DFT results

formula  space group  system  method  remark  result  lab value
ordered Ge0.375Si0.625  No. 25  +3% biaxial strain in the (001) plane  AM05  -  lowest optical phonon frequency at Γ (imaginary shown as negative) 81.57 cm^-1  -
ordered Hf0.5Zr0.5  No. 187  -1.5% biaxial strain in the (0001) plane  TPSS  -  near-Fermi-level density of states (DOS, window half-width ≈ 0.2 eV) 0.949 states/eV per atom; ⟨v_F⟩ 3.253 10⁵ m/s  -
ordered Sn0.5Ge0.5S2  No. 65  -  DFT (PBEsol)  doubtful: it includes the strain energy of another functional's geometry  E_form -0.2 eV atom⁻¹  -
CoWP  No. 62  +1.8% shear strain between [001] and [100]  PET-OMAD-S (machine-learned potential)  -  ΔE vs. the undeformed cell 1.367 meV atom⁻¹; σ_shear 2.100 GPa  -
CdHg4Se5  Imm2  -  r2SCAN meta-GGA  -  arithmetic mean of the Voigt and Reuss shear moduli 13.84 GPa; isotropic Young's modulus in the Voigt–Reuss–Hill (VRH) scheme 38.05 GPa; polycrystalline Poisson's ratio ν (Hill average) 0.374; longitudinal wave velocity of the polycrystalline aggregate 3.059 km s⁻¹; polycrystalline shear wave velocity 1.371 km s⁻¹; θ_D from elastic constants 149.0 K  -
Zn3Sb2 (trizinc diantimonide)  No. 224  at 3 GPa  WC  -  computed band-gap energy 0.0 eV  -
ordered Ba0.5Ca0.5Ga2  No. 47  -  DFT (PBEsol)  -  near-Fermi-level density of states (DOS, window half-width ≈ 0.2 eV) 0.491 states/eV per atom  -
LiMg  No. 187  +1.5% biaxial strain in the (10-10) plane, other dimensions held  CHGNet 0.3.0 (machine-learned potential)  without LO-TO splitting  top zone-centre optical mode 252 cm^-1  -
B-Ta2O5  C2/c  +1.5% biaxial strain in the (010) plane  DFT (PBEsol)  -  average volume per atom 12 Å³ per atom  unstrained Ta2O5 (Pmmm): volume = 12.73 Å³/atom (diffraction)
ScCoBC  No. 99  -  DFT (PBEsol)  -  near-Fermi-level density of states (DOS, window half-width ≈ 0.2 eV) 0.579 states/eV per atom  -
LiSbTe2  No. 164  -1% uniaxial strain along [0001]  MACE-MPA-0 (machine-learned potential)  -  lowest optical phonon frequency at Γ (imaginary shown as negative) 65.95 cm^-1  -
L12 trinickel silicide  -  -  DFT (PBEsol)  -  near-Fermi-level density of states (DOS, window half-width ≈ 0.2 eV) 0.552 states/eV per atom; ⟨v_F⟩ 1.505 10⁵ m/s; arithmetic mean of the Voigt and Reuss shear moduli 118.7 GPa; isotropic Young's modulus in the Voigt–Reuss–Hill (VRH) scheme 305.8 GPa; elastic tensor component C11 355.1 GPa; elastic tensor component C12 184.1 GPa  Young's modulus = 139.3 GPa